Computed values

C7H7IO4 (space group P-1) was studied in HLE17, where its calculated minimum direct band gap equals 2.779 eV.
Within HSE06, Ba3HfSb6Zr2 (space group C2/m) is found to have a volume of 32 Å3/atom.
double perovskite Ba2MnO6W was studied in AM05 (remark: not the ground state), where its largest atomic spin magnetic moment equals 4.048 Bohr magnetons. Experimentally, Ba2MnO6W (Fm-3m) has an ordered moment of 4.5 μB (cubic double perovskite, for Mn, 2 K, neutron powder diffraction).
Ca4Ga6O12S (space group I-43m) was studied in LDA, where its electron effective mass m* equals 0.41 mₑ.